Simulation summary

formula	space group	case	experimental value	theory	remark	result
Ti2CuAl3	R-3m	-	-	MACE-MPA-0 (machine-learned potential)	-	bulk modulus 124 GPa
lithium lutetium yttrium selenide Li2LuYSe4	No. 10	-	-	PBEsol	without LO-TO splitting	highest optical phonon frequency at Γ 267 1/cm
chalcopyrite CuGaS2	-	uniaxial [110] strain of -2%	-	PET-OMat-S (machine-learned potential)	-	total energy per atom referenced to zero strain 2.173 meV/atom; uniaxial stress (+ tensile, − compressive) -1.882 GPa
tin silicide SnSi7	No. 146	keeping the GeSi7 lattice	-	vdW-DF-cx	-	calculated band gap 0.00 eV
nickel silicide NiSi2	No. 225	ε_biax = +0.75% in the (110) plane	-	HISS	-	average DOS within approximately ±0.2 eV of the Fermi level 0.223 states/eV per atom; average vF 7.739 10⁵ m/s; total energy per atom referenced to zero strain 0.667 meV/atom; half-trace of the in-plane stress tensor (compression negative) 1.747 GPa
rubidium mercury scandium fluoride RbHgScF6	No. 149	uniaxial [11-20] strain of -1.2%	-	r2SCAN	-	total energy per atom referenced to zero strain 0.197 meV/atom; uniaxial stress (+ tensile, − compressive) -0.266 GPa
Mg-Zr-Al compound Mg2Zr2Al	No. 139	-	-	OFR2	-	average DOS within approximately ±0.2 eV of the Fermi level 0.631 states/eV per atom
Lu-Y-In-Ga compound LuYInGa	No. 99	-	-	r2SCAN	-	direction-averaged Drude plasma frequency 4.441 eV; ωp (basal plane) 4.553 eV; Drude ħω_p (c-axis component) 4.208 eV; mean ρ0 × λ over crystal directions 16.81 10⁻¹⁶ Ω m²; ρ0λ within the basal plane 16.26 10⁻¹⁶ Ω m²; ρλ along the c-axis 18.03 10⁻¹⁶ Ω m²
HLiO3Pr2	No. 71	-	-	MACE-MPA-0 (machine-learned potential)	without LO-TO splitting	highest optical phonon frequency at Γ 1403 1/cm
lithium scandium rhodium antimonide LiScRhSb	No. 216	-	-	PET-OMAD-S (machine-learned potential)	-	G_VRH 51.50 GPa; VRH Young's modulus 133.9 GPa; elastic stiffness constant C11 148.3 GPa; elastic stiffness constant C12 93.70 GPa; elastic stiffness constant C44 78.69 GPa; Poisson's ratio from the Hill-averaged bulk and shear moduli 0.300
La3Ni2Au	P4/mmm	on the lattice of Y3Ni2Au	-	PBEsol	-	wavenumber of the lowest-lying optical phonon at the Brillouin zone centre (negative if imaginary) 21.42 1/cm
indium gallium phosphide In2GaP3	No. 156	ε_biax = -2.25% in the (0001) plane	-	GW (G₀W₀@PBE)	-	calculated band gap 1.23 eV
sodium thallium gallium fluoride NaTl2GaF6	No. 164	-	-	TASK	doubtful	electron effective mass m* 1.19 m0
lithium niobium telluride LiNbTe2	No. 194	-	-	r2SCAN	-	enthalpy of formation -0.78 eV/atom
HgSSe4Zn4	No. 160	ε_biax = +0.5% in the (10-10) plane	-	PBEsol	-	volume 23.0 A^3/atom
Ga4S3Te	No. 156	ε_biax = -1.5% in the (0001) plane	-	r2SCAN+rVV10	-	volume 23.2 A^3/atom
PtAuNi2Si2	P3m1	-	-	LDA	-	average DOS within approximately ±0.2 eV of the Fermi level 0.399 states/eV per atom
Bi2O2S	No. 164	+2% (0001) biaxial strain, out-of-plane dimension fixed	-	HSE06	-	calculated band gap 2.34 eV
manganese aluminum silicide MnAl2Si	No. 194	-	-	HSE06	-	calculated band gap 0.00 eV
ClPSe	No. 156	-	-	r2SCAN+D3(BJ)	-	orientationally averaged effective hole mass (harmonic average) 0.771 m0
Pt-Ni-Au compound Pt4NiAu	No. 123	-	-	EAM (force field)	-	wavenumber of the lowest-lying optical phonon at the Brillouin zone centre (negative if imaginary) 44.54 1/cm
sodium lithium selenide NaLiSe	No. 216	-	-	PBEsol+D3(BJ)	-	calculated minimum vertical band gap 2.520 eV
L10 CoPt	No. 123	-	volume 13.34 Å³/atom (diffraction)	r2SCAN	-	volume 13.3 A^3/atom
Cu2S3Si	No. 44	-	-	PET-OMat-S (machine-learned potential)	-	bulk modulus 79 GPa
indium gallium aluminum antimonide InGaAl2Sb4	No. 8	-	-	r2SCAN+D3(BJ)	-	orientationally averaged effective hole mass (harmonic average) 0.137 m0
Ta-Mo-Rh compound Ta2MoRh	No. 123	-	-	PBEsol	-	average DOS within approximately ±0.2 eV of the Fermi level 0.682 states/eV per atom; average vF 4.288 10⁵ m/s; G_VRH 88.11 GPa; VRH Young's modulus 236.7 GPa; elastic stiffness constant C11 374.9 GPa; elastic stiffness constant C12 208.1 GPa
H4NaPo4Rb3	No. 44	-	-	r2SCAN	-	volume 32.4 A^3/atom
scandium indium gallium nitride Sc2InGaN4	No. 160	uniaxial [0001] strain of +0.8%	-	PET-OMAD-S (machine-learned potential)	-	total energy per atom referenced to zero strain 0.697 meV/atom; uniaxial stress (+ tensile, − compressive) 2.589 GPa
zinc telluride ZnTe	-	-	volume 28.22 Å³/atom (diffraction)	rMS-RPBEl	-	volume 29.2 A^3/atom
Ge4P4Ru	No. 1	ε_biax = +3% in the (001) plane	-	DD-r2SCANH	-	calculated band gap 1.48 eV
Br5I3Mg2V2	No. 8	-	-	HSE06+D3(BJ)	not the ground state	bulk modulus 24 GPa
Ta3ZrW2	P4/mmm	-	-	r2SCAN	-	wavenumber of the lowest-lying optical phonon at the Brillouin zone centre (negative if imaginary) 58.81 1/cm